Calculated properties

According to PET-OMat-S (machine-learned potential), GeSi2 in P3m1, no. 156 (+2.4% [0001] uniaxial strain) has a mean atomic volume of 22 Å^3/atom. According to DFT-r2SCAN, TiAu3 in P4/mmm has a formation energy of -0.3 eV per atom. According to MACE-MPA-0 (machine-learned potential), Ag2Al2SO3 in Pc has a bulk modulus of 73 GPa. At the DFT (LDA) level, Hf4PtCo in P4/mmm, no. 123 shows a magnetization M of 0.0 μ_B/atom. According to DFT-HSE06, Nb3Mo2Ru in P4/mmm, no. 123 (remark: doubtful: it includes the strain energy of another functional's geometry) has a formation energy of -0.3 eV per atom. According to DFT-PBEsol, Li2GaRhO4 in P2/m has a mean atomic volume of 9 Å^3/atom. According to DFT (LDA), Sc3Te2Se in P-3m1 has a formation energy of -1.4 eV per atom. According to DFT-HSE06, CdSiN2 in I-42d, no. 122 (under 2 GPa pressure) has a theoretical E_g^dir of 3.733 eV. At the LAK level, CaBO3 in P1, no. 1 shows a CBM effective mass of 1.04 mₑ. At the DFT-HSE06 level, A15 Nb3Si (-0.5% [110] uniaxial strain) (remark: doubtful: the cells may differ in a second way, such as a distortion that only some of them made, so their differences needn't come from the stated change) shows a mean atomic volume of 16 Å^3/atom. When unstrained Nb3Si (Pm-3m) is measured, the volume is 18.79 Å³/atom (diffraction). At the HISS level, ZnTlAlS4 in I-4, no. 82 shows a theoretical bandgap of 2.8 eV. According to GW (G0W0 from PBEsol), Al5C3N in P63mc, no. 186 ((10-10)-plane biaxial strain: -3%) has a theoretical E_g^dir of 2.190 eV. At the WC level, XA-type Ti2CoAl shows a magnetization M of 0.5 μ_B/atom. According to r²SCAN+SOC, V5Pt in Cmmm has a DOS within ~0.2 eV of E_F of 0.799 states/eV per atom. At the DFT (LDA) level, WC-type HfS shows a DOS within ~0.2 eV of E_F of 0.073 states/eV per atom. According to DFT-PBEsol, CaPtGe in Imm2, no. 44 has a DOS within ~0.2 eV of E_F of 0.368 states/eV per atom, an arithmetic mean of the Voigt and Reuss shear moduli of 42.86 GPa, a VRH Young's modulus of 112.4 GPa, an isotropic Poisson ratio (VRH) of 0.311, a longitudinal sound speed in the polycrystalline material of 4.211 km/s and a v_t (polycrystal) of 2.206 km/s.